{"compound": "C6H2K2N2O4", "space_group": "Pnma", "method": "r²SCAN+rVV10", "volume [Å³/atom]": 11.7, "measured": "volume 12.24 Å³/atom (293 K, diffraction)"}